Computed values

With r²SCAN+rVV10, we obtain for Pt$_2$VS$_6$ (C2/m, No. 12) (at the lattice parameters of VPt$_2$Se$_6$) a net spin moment of 0.1 Bohr magnetons per atom. Calculations on Cr$_2$NbTiC$_2$ (P4mm, No. 99) with DFT-PBEsol yield a ΔE$_f$ of -0.5 eV/atom. As measured, Nb2O5 (C2/c) has a volume of 11.91 Å³/atom (diffraction). Calculations on Nb2O5 (P2/m) with PET-OMat-S (machine-learned potential) yield a cell volume per atom of 14 A^3/atom. Experimentally, LaCoO3 (perovskite, pseudocubic) has a saturation moment per atom of 0.7 μB (10 K, per Co, at 25 kOe in plane; epitaxial film, tensile-strained on SrTiO3/Si(100), SQUID magnetometry). With WC, we obtain for cubic LaCoO3 (Pm-3m) (at 7.5 GPa) (remark: doubtful) a net spin moment of 0.3 Bohr magnetons per atom. Calculations on BiAuSbCl (R3m, No. 160) (external pressure of 1 GPa) with DFT-HSE06 yield a calculated E$_g$^dir of 1.519 eV. With DFT-PBEsol, we obtain for HfZrS4 (P-4m2) a D$_{calc}$ of 5.552 g/cm³, an average nearest-neighbor distance ⟨d$_{NN}$⟩ of 2.524 Å, an a of 4.347 Å, a c-axis length of 6.299 Å and a mean distance between the sulfur site and the 2 closest atoms of 2.524 Å. With GFN1-xTB (tight binding), we obtain for SnSiGe$_2$ (R3m, No. 160) (+1% isotropic strain within the (10$\bar{1}$0) plane) a cell volume per atom of 26 A^3/atom. Calculations on Ti$_3$PbBa$_2$O$_9$ (Cmm2, No. 35) with DFT-PBEsol yield a D$_{calc}$ of 6.704 g/cm³, an average nearest-neighbor distance ⟨d$_{NN}$⟩ of 2.056 Å, an a of 5.577 Å, a length of lattice vector b of 16.73 Å, a c-axis length of 4.086 Å and a mean distance between the lead site and the 12 closest atoms of 2.837 Å. In experiments on BiSbSe2Te (tetradymite solid solution, R-3m), the band gap is 0.3 eV (77 K, scanning tunneling spectroscopy). Calculations on BiSbSe2Te (R3m) with PBE0@PBE yield a calculated E$_g$^dir of 1.175 eV. With SevenNet-0 (machine-learned potential), we obtain for AlAgCo$_2$ (P$\bar{6}$m2, No. 187) an elastic constant C$_{44}$ of 47.58 GPa, a Voigt-Reuss-Hill Poisson ratio ν$_{VRH}$ of 0.331, a longitudinal acoustic velocity (polycrystalline average) of 4.745 km s⁻¹, a shear sound speed (polycrystalline) of 2.385 km s⁻¹ and a Debye temperature from elastic wave velocities of 335.6 K. With MACE-MPA-0 (machine-learned potential), we obtain for SiGe (Cm, No. 8) ((010) in-plane biaxial strain of +1.6%, no out-of-plane cell relaxation) a lowest optical phonon frequency at Γ (imaginary shown as negative) of 101.5 cm⁻¹. Calculations on Ru$_2$CuP$_2$I$_2$ (F$\bar{4}$3m, No. 216) (uniaxial strain ε = +0.5% along [111]) with DFT-PBEsol yield a DOS within ~0.4 eV of E$_F$ of 0.443 states/eV per atom. As measured, AlN (F-43m) has a highest zone-centre phonon of 646 cm⁻¹ (film, infrared spectroscopic ellipsometry). With PET-OMat-S (machine-learned potential), we obtain for w-AlN (uniaxial strain ε = +1.6% along [0001]) (remark: without LO-TO splitting) a highest phonon wavenumber at q = 0 (without LO–TO splitting) of 693 cm⁻¹. With PET-OMAD-S (machine-learned potential), we obtain for BiBa$_2$ (I4/mmm, No. 139) ((001) in-plane biaxial strain of +2%, no out-of-plane cell relaxation) an energy difference ΔE with respect to the unstrained lattice of 4.746 meV/atom and a mean biaxial stress (tension positive) of 0.838 GPa. Calculations on α-cristobalite SiO2 (P41212) (+1.5% shear strain between [110] and [001]) with MACE-MPA-0+D3(BJ) (machine-learned potential) yield a lowest optical phonon frequency at Γ (imaginary shown as negative) of 58.76 cm⁻¹. With SCAN, we obtain for Co3Cu (P-3m1) a DOS within ~0.2 eV of E$_F$ of 0.556 states/eV per atom, a spin polarization around the Fermi energy of -53.22 % and a highest spin moment of any atom of 1.809 μB. With PBE+D3(BJ), we obtain for TiS$_2$ (P$\bar{3}$m1, No. 164) ((0001) in-plane biaxial strain of +3%, no out-of-plane cell relaxation) an energy difference ΔE with respect to the unstrained lattice of 15.62 meV/atom and a mean biaxial stress (tension positive) of 4.742 GPa. Calculations on AuPdCoFe (Pmmm, No. 47) with DFT-PBE yield a net spin moment of 1.3 Bohr magnetons per atom. Calculations on NiCu$_2$Sb (Fm$\bar{3}$m, No. 225) with optB88-vdW yield a calculated band gap E$_g$ of 0.0 eV. With PBE+D3(BJ), we obtain for PtHfS$_4$ (P2/m, No. 10) (-1.5% isotropic strain within the (100) plane) a hole effective mass (harmonic mean over directions) of 0.573 m_e, an energy difference ΔE with respect to the unstrained lattice of 4.396 meV/atom and a mean biaxial stress (tension positive) of -2.326 GPa. With DFT-PBE, we obtain for Hg2Zn3S4Se (R3m) an electron effective mass of 0.10 m_e. With MACE-MPA-0 (machine-learned potential), we obtain for Al$_2$Sc$_2$YN$_5$ (R3m, No. 160) an elastic constant C$_{44}$ of 122.5 GPa, a Voigt-Reuss-Hill Poisson ratio ν$_{VRH}$ of 0.245, a longitudinal acoustic velocity (polycrystalline average) of 8.833 km s⁻¹, a shear sound speed (polycrystalline) of 5.130 km s⁻¹ and a Debye temperature from elastic wave velocities of 763.9 K. With DFT-PBE, we obtain for Ga3Al3N5P (P3m1) a DOS within ~0.4 eV of E$_F$ of 0.055 states/eV per atom. Calculations on CsCl-type AlFe (+2.4% isotropic strain within the (001) plane) with DFT-PBE (remark: without LO-TO splitting) yield a highest phonon wavenumber at q = 0 (without LO–TO splitting) of 335 cm⁻¹.